Simulation summary

Calculations on Ni2MnTaO6 (space group No. 146) with AM05 yield a net magnetization of 0.40 μ_B/atom.

Calculations on CrCd3Te4 (space group No. 215) (cell parameters taken from CrCu3Te4) with PBEsol yield a net magnetization of 0.50 μ_B/atom.

Calculations on Pd2Ni (space group No. 139) (spin-polarized, FM) with HSE06 (remark: doubtful: the run may have ended in a false, metastable or unconverged electronic or spin state) yield a net magnetization of 0.56 μ_B/atom.

Calculations on MnFe3Ga4 (space group P4/mmm) with rMS-RPBEl yield a net magnetization of 0.49 μ_B/atom.

With PBEsol, we obtain for BaAg2IrF8 (space group P2/m) (+4.5% biaxial strain in the (100) plane) a net magnetization of 0.08 μ_B/atom.

Calculations on Hf2VS6 (space group R-3) (+1.5% biaxial strain in the (0001) plane) with HSE06+D3(BJ) yield a net magnetization of 0.11 μ_B/atom.

With PBEsol, we obtain for Hf4Ru3Co (space group No. 47) ((001) in-plane biaxial strain of +1%) a net magnetization of 0.07 μ_B/atom.

Calculations on Fe2CoPt3 (space group No. 65) with PBEsol yield a net magnetization of 1.46 μ_B/atom.

With PBEsol, we obtain for TiV2Ta3Ge3 (space group Amm2) (+2.25% shear strain between [001] and [100]) a net magnetization of 0.24 μ_B/atom.

With r2SCAN+D3(BJ), we obtain for CaCu3O4 (space group No. 65) ([010] axis strained uniaxially by -1%) a net magnetization of 0.12 μ_B/atom.

With vdW-DF2, we obtain for Ti2FeIr2PdZnGa (space group No. 24) (+2.4% uniaxial deformation along [100], cell otherwise fixed) a net magnetization of 0.03 μ_B/atom.

Calculations on Fe5PtPdNi (space group Amm2) (+1% biaxial strain in the (001) plane) with OFR2 yield a net magnetization of 1.89 μ_B/atom.

With LDA, we obtain for Ba2PdNiSb2 (space group No. 187) a net magnetization of 0.00 μ_B/atom.

With PBEsol, we obtain for Fe5IrSi2 (space group P-4m2) a net magnetization of 1.17 μ_B/atom.

Calculations on Fe7Mn3PdNi3 (space group No. 99) with PBEsol (remark: doubtful) yield a net magnetization of 0.84 μ_B/atom.

With r2SCAN, we obtain for MnPt2Co3 (space group C2/m) a net magnetization of 1.76 μ_B/atom.

With TASK, we obtain for RbMnBiCl6 (space group No. 149) (cell parameters taken from CsMnBiCl6) a net magnetization of 0.56 μ_B/atom.

With HSE06, we obtain for UCu2Ge2 (space group P4/nmm) a net magnetization of 0.43 μ_B/atom. As measured, UCu2Ge2 (I4/mmm) has a saturation moment per atom of 0.348 μB (single crystal, 2 K, SQUID magnetometry).

Calculations on Sc2Fe9Ga (space group No. 123) with LDA yield a net magnetization of 1.55 μ_B/atom.

Calculations on V2Cu3Pd3 (space group No. 69) with r2SCAN+rVV10 yield a net magnetization of 0.66 μ_B/atom.

With r2SCAN+rVV10, we obtain for V2OH2F2 (space group C2/c) (+3.6% shear strain between [010] and [001]) a net magnetization of 0.57 μ_B/atom.

Calculations on CsNaMnCl4Br2 (space group No. 119) with TASK yield a net magnetization of 0.33 μ_B/atom.

With PBEsol, we obtain for Fe8Ag (space group No. 139) a net magnetization of 2.17 μ_B/atom.

With N12, we obtain for MnPt2Pd8 (space group C2/m) (spins ferromagnetic) a net magnetization of 0.45 μ_B/atom.

With LDA+U, we obtain for MgCoAl4O8 (space group No. 216) a net magnetization of 0.21 μ_B/atom.

Calculations on SmNiRuGe2 (space group No. 119) (under 3 GPa pressure) with PBEsol yield a net magnetization of 1.16 μ_B/atom.

Calculations on MnWCo3 (space group No. 9) with PBEsol yield a net magnetization of 0.76 μ_B/atom.

Calculations on LuFeNO (space group No. 123) (+−+− spin arrangement) with HSE06 yield a net magnetization of 0.00 μ_B/atom.

Calculations on CrFe5Cu2 (space group No. 139) with v2-sregTM (remark: doubtful) yield a net magnetization of 0.81 μ_B/atom.

With optPBE-vdW, we obtain for ScFeAl2 (space group No. 63) (spin-polarized, FM) a net magnetization of 0.00 μ_B/atom.

With HISS, we obtain for C10H24Cu2N4O8 (space group No. 2) (under 0.5 GPa pressure) (remark: not the ground state) a net magnetization of 0.04 μ_B/atom.

With BLYP, we obtain for ZrTaNi2Si4 (space group No. 99) a net magnetization of 0.05 μ_B/atom.